We ran r²SCAN on Ir₂Rh in Immm (non-spin-polarized) and found that its volume per atom is 14 Å³/atom.
When Hg₂Zr₂Hf₂CN₂ in P3̄m1 is calculated with r²SCAN, the volume per atom is 15 Å³/atom.
We ran r²SCAN on Mo₅N₆ in P6₃/mcm and found that its volume per atom is 10 Å³/atom.
When spinel Ir₂LiO₄ is calculated with r²SCAN, the volume per atom is 12 Å³/atom.
When W₈Hf₃Na₃N₁₆ in P3̄m1 is calculated with r2SCAN+rVV10, the volume per atom is 11 Å³/atom.
When BeAg₂SiSe₂S₂ in C2 is calculated with r2SCAN+rVV10, the volume per atom is 20 Å³/atom.
We ran r²SCAN on V₅Nb₅K₆O₂₈ in Cm and found that its volume per atom is 15 Å³/atom.
When ZrRb₂Te₃O₁₂ in R3̄m is calculated with r²SCAN, the volume per atom is 15 Å³/atom.
When Sc₂₇GeN₂₄ in P4/mmm is calculated with r²SCAN, the volume per atom is 12 Å³/atom.
When CsK2Sc9Te12 in C2/m is calculated with r2SCAN+rVV10, the volume per atom is 29 Å³/atom.
When Nb₆NaGe₆Sb₆ in I4/mmm is calculated with r2SCAN+rVV10, the volume per atom is 20 Å³/atom.
When Mn5Si3C in P63/mcm is calculated with r²SCAN, the volume per atom is 11 Å³/atom.
We ran r²SCAN on Rh₂Hf₇B₁₀ in Cmmm and found that its volume per atom is 11 Å³/atom.
We ran HSE on niobium(V) oxide in I4̄ and found that its volume per atom is 14 Å³/atom. In experiments on Nb2O5 (C2/c), the volume is 11.91 Å³/atom (diffraction).
When cubic perovskite HgCsF₃ is calculated with r²SCAN, the volume per atom is 19 Å³/atom. Experiment gives it a volume of 19.09 Å³/atom (diffraction).
We ran r²SCAN on Ti₄GdC₂O₄ in Cmc2₁ and found that its volume per atom is 11 Å³/atom.
When Nb₂Zr₂C₃As in P6₃/mmc is calculated with r²SCAN, the volume per atom is 14 Å³/atom.
We ran r²SCAN on cubic NiP2 in Pa-3 and found that its volume per atom is 13 Å³/atom. When NiP2 (C2/c) is measured, the volume is 14.50 Å³/atom (diffraction).
When KCa2Y2Os6Si6 in I4/mmm is calculated with r²SCAN, the volume per atom is 21 Å³/atom.
We ran r²SCAN on Co4Be3Ge in Im-3m and found that its volume per atom is 9 Å³/atom.
We ran r²SCAN on Cu₃PSe₂S₂ in Pc and found that its volume per atom is 19 Å³/atom.
We ran r²SCAN on MgGe₂₈MoTe₆Se₂₄ in P1 and found that its volume per atom is 25 Å³/atom.
When In₂BaO₄ in Fd3̄m is calculated with r²SCAN, the volume per atom is 16 Å³/atom. Measurements on In2BaO4 (P21/c) find a volume of 14.68 Å³/atom (diffraction).
We ran r2SCAN+rVV10 on RaSmCdPSe2 in Pnma and found that its volume per atom is 28 Å³/atom.
When Mg4InPTe4 in P21 is calculated with HSE, the volume per atom is 32 Å³/atom.
When LiSbTeO6 in P-31c is calculated with r²SCAN, the volume per atom is 12 Å³/atom.
When Sn₁₅Zn₁₆TeO₄₈ in R3 is calculated with r2SCANh, the volume per atom is 11 Å³/atom.
When Ag₁₅Li₃IBr₁₇ in P31m is calculated with r2SCAN+D4, the volume per atom is 28 Å³/atom.
When boron monoselenide in Cmc2₁ is calculated with r2SCAN+D4, the volume per atom is 17 Å³/atom.
When In₂SiSe₄ in I222 is calculated with r2SCAN+rVV10, the volume per atom is 29 Å³/atom.
We ran HSE on Nb₄AgLa₁₁O₂₈ in P1 and found that its volume per atom is 15 Å³/atom.
We ran LDA on B1 gallium nitride and found that its volume per atom is 9 Å³/atom. In experiments on GaN (P63mc), the volume is 11.52 Å³/atom (diffraction).